PBEsol+D3(BJ) predicts that fluorite-type SrCl₂ (ε_[110] = -1.6%, uniaxial) has a theoretical band gap E_g of 5.29 eV. Experiment gives unstrained SrCl2 (Fm-3m) a band gap of 7.5 eV (Cl K and L2).